First-principles data

BaCuF6 in R-3m by PBEsol => formation energy per atom -2.16 eV/atom
C14H14N4O4 in P-1, at 4 GPa by LDA => calculated electronic band gap 1.38 eV
Pt2RhCoAl4 in Cmmm by PBEsol => density of states N(E) averaged over approximately EF ± 0.2 eV 0.317 states/eV per atom, polycrystalline shear modulus in the Voigt-Reuss-Hill approximation 94.39 GPa, Hill Young's modulus EH 245.2 GPa, Poisson's ratio (Hill) 0.299, speed of sound (longitudinal, polycrystalline) 5.654 km/s, aggregate shear-wave velocity VS 3.028 km/s
ordered In2.5Al0.5N2P in P3m1, under uniaxial strain of +2% in the [11-20] direction, other dimensions fixed by AM05 => calculated electronic band gap 0.00 eV
V5Mn4Cu in P4/mmm, pressure: 3 GPa by vdW-DF-cx => density of states N(E) averaged over approximately EF ± 0.2 eV 0.556 states/eV per atom
W4Ni in I4/m by OFR2 => density of states N(E) averaged over approximately EF ± 0.2 eV 0.916 states/eV per atom
TaW2Co in Fm-3m by PET-OMat-S (machine-learned potential) (remark: not the ground state) => speed of sound (longitudinal, polycrystalline) 4.451 km/s, aggregate shear-wave velocity VS 2.173 km/s, θD from the mean sound velocity 292.3 K
RuTiTaO6 in P42nm, (001) in-plane biaxial strain of -0.5% by PBEsol => volume 10.8 Å³ per atom
MnC18N5H16O4 in P-1, under uniaxial strain of +4.5% in the [001] direction by r2SCAN+rVV10 => c-axis lattice parameter 12.28 angstrom, volumetric mass density 1.644 g/cm³, average distance from each atom to its closest neighbor 1.176 angstrom, minimum first-shell coordination distance d_min of O 1.310 angstrom, maximum distance from O to its first-shell neighbors 1.462 angstrom
MnPt6In in P4/mmm by WC => density of states N(E) averaged over approximately EF ± 0.2 eV 0.799 states/eV per atom, spin polarization near the Fermi level 14.01 %, highest spin magnetic moment among all atomic sites 3.603 Bohr magnetons
ordered Sc0.5Ga0.5N in P3m1, pressure: 3 GPa by PBEsol (remark: without LO-TO splitting) => ω_max(Γ) 628 1/cm
C3H12BN in R3m, pressure: 3 GPa by LDA => calculated electronic band gap 6.30 eV
Sc4ZrFe5 in P4/mmm, at 6 GPa by HSEsol (remark: doubtful) => density of states N(E) averaged over approximately EF ± 0.2 eV 0.638 states/eV per atom, spin polarization near the Fermi level -30.31 %, highest spin magnetic moment among all atomic sites 2.876 Bohr magnetons
WTa4 in C2/m by PBEsol => volume 17.2 Å³ per atom
Ga4NP2As in P3m1 by HSE06 (remark: doubtful: it includes the strain energy of another functional's geometry) => formation energy per atom -0.28 eV/atom
SnSe in P21/m by r2SCAN-L => orientationally averaged effective hole mass (harmonic average) 0.164 m₀; vs measured: SnSe (orthorhombic, distorted NaCl, Pnma): hole mass 0.15 m_e
Ta2MoS4Se2 in P-6m2, (0001) in-plane biaxial strain of +1.5% by rev-vdW-DF2 => density of states N(E) averaged over approximately EF ± 0.2 eV 0.619 states/eV per atom, strain energy per atom 5.996 meV/atom, average in-plane stress (σxx + σyy)/2 (tensile > 0) 3.317 GPa
Mg3YLu2Rh2Au in Amm2 by PBEsol => calculated electronic band gap 0.00 eV
XeC2O4F2 in C2/m, at 1 GPa by r2SCAN+D3(BJ) => volume 15.8 Å³ per atom
ordered WIr3Si0.5Ge1.5 in I4mm by MACE-MPA-0 (machine-learned potential) => formation energy per atom -0.18 eV/atom
LiMnAu2 in Fm-3m by LDA => density of states N(E) averaged over approximately EF ± 0.2 eV 0.492 states/eV per atom, average electron speed at the Fermi level 6.879 10⁵ m/s, spin polarization near the Fermi level -33.94 %, highest spin magnetic moment among all atomic sites 3.696 Bohr magnetons
Cd2Sn2STe3 in P4mm, on the lattice of Pb2Sn2STe3 by v2-sregTM => density of states N(E) averaged over approximately EF ± 0.2 eV 0.207 states/eV per atom
C6H7N3OS in P21/c, pressure: 4 GPa by HSE06+D3 => calculated electronic band gap 3.10 eV
BaTa4O6 in P4/mmm by PBEsol => frequency of the lowest Γ-point optical mode (negative values denote imaginary frequencies) 89.05 1/cm
MgZr3Pt2 in P4/mmm by HSE12s => density of states N(E) averaged over approximately EF ± 0.2 eV 0.665 states/eV per atom
MgCu2SiSSe3 in Cm, (001) in-plane biaxial strain of +0.8% by PBEsol => orientationally averaged effective hole mass (harmonic average) 0.392 m₀, strain energy per atom 0.644 meV/atom, average in-plane stress (σxx + σyy)/2 (tensile > 0) 0.622 GPa
Co4Rh5Zn in P4/mmm by PBEsol => density of states N(E) averaged over approximately EF ± 0.2 eV 1.490 states/eV per atom, spin polarization near the Fermi level -2.44 %, highest spin magnetic moment among all atomic sites 1.564 Bohr magnetons
ordered In0.8Al0.2P0.8Sb0.2 in Imm2, pressure: 1 GPa by PBEsol (remark: doubtful) => orientationally averaged effective hole mass (harmonic average) 0.125 m₀
SbNO2F6 in Cmmm, pressure: 8 GPa by HSE06+D3 => cell parameter a 6.591 angstrom, c-axis lattice parameter 5.400 angstrom, volumetric mass density 4.189 g/cm³, average distance from each atom to its closest neighbor 1.651 angstrom, minimum first-shell coordination distance d_min of Sb 1.869 angstrom, maximum distance from Sb to its first-shell neighbors 1.886 angstrom; vs measured: SbNO2F6 (Cmmm): a = 6.812, b = 7.352, c = 5.566 Å (150 K, X-ray diffraction, on the paper's own axes)
ordered Cd0.5Zn0.5O in P3m1, under uniaxial strain of -1% in the [1-100] direction by PBEsol => calculated electronic band gap 0.00 eV
ordered TiMnNiGa0.5Al0.5 in P-4m2 by PET-OMat-S (machine-learned potential) => formation energy per atom -0.40 eV/atom
Hf4PdPtNi2Si4 in Pm by PBEsol => electron band mass 0.81 m₀